Computed values

B1 zirconium carbide (at 15 GPa) was studied in DFT (PBE), where its calculated band gap equals 0.00 eV.
Within DFT-LDA, Li<sub>2</sub>VSe<sub>2</sub> (P-4m2, no. 115) (spins ferromagnetic) is found to have a calculated band gap of 0.00 eV.
Within GW (G₀W₀@PBE), strontium titanate (P4mm, no. 99) (at 6 GPa) is found to have a calculated band gap of 3.40 eV. As measured, SrTiO3 (perovskite) has a band gap of 3.2 eV (n-type anode, band-gap light photon energy).
Within r2SCANh, NiZnTi2O6 (R3) is found to have a calculated band gap of 3.75 eV.
ordered MgCl<sub>1.5</sub>Br<sub>0.5</sub> (P3m1, no. 156) was studied in DFT-LDA, where its calculated band gap equals 4.24 eV.
Within r2SCAN meta-GGA, InSn3 (Fm-3m) (+1.6% uniaxial strain along [111]) is found to have a calculated band gap of 0.00 eV.
Pb<sub>2</sub>NBr (R-3m, no. 166) (on the lattice of Pb2NI) was studied in DFT (PBE), where its calculated band gap equals 0.00 eV.
2H-tungsten diselenide was studied in GW (G₀W₀@PBE) (remark: doubtful), where its calculated band gap equals 1.38 eV. In experiments on WSe2 (P63/mmc), the band gap is 1.2 eV (indirect).
WMoSeTe3 (P3m1) (-1.6% biaxial strain in the (0001) plane) was studied in DFT (PBE), where its calculated band gap equals 0.64 eV.
YLuO3 (P3m1) was studied in GW (G₀W₀@PBE) (remark: doubtful), where its calculated band gap equals 4.42 eV.
Within PBE+D3(BJ), ordered Zn<sub>0.5</sub>Cd<sub>0.5</sub>Te (P-4m2, no. 115) is found to have a calculated band gap of 0.89 eV.
Within PBE+D3(BJ), ordered Ga<sub>0.5</sub>Al<sub>1.5</sub>O<sub>3</sub> (R-3, no. 148) (+2% biaxial strain in the (0001) plane) is found to have a calculated band gap of 4.03 eV. In experiments on Ga0.5Al1.5O3 (alloy, R-3c), the band gap is 7.88 eV (film, XPS energy-loss onset).
Within DFT (PBEsol), InAl<sub>2</sub>Sb<sub>3</sub> (P3m1, no. 156) (at 1.5 GPa) is found to have a calculated band gap of 0.83 eV.
Within DFT-LDA, Nb<sub>2</sub>CN (R-3m, no. 166) (+1.2% biaxial strain in the (0001) plane) is found to have a calculated band gap of 0.00 eV.
Within HSE06 hybrid DFT, Y2HfGeO7 (Cm) is found to have a calculated band gap of 6.06 eV.
Within r2SCAN+rVV10, ZrMoSe<sub>3</sub>Te (P3m1, no. 156) (-1.6% biaxial strain in the (0001) plane) is found to have a calculated band gap of 0.00 eV.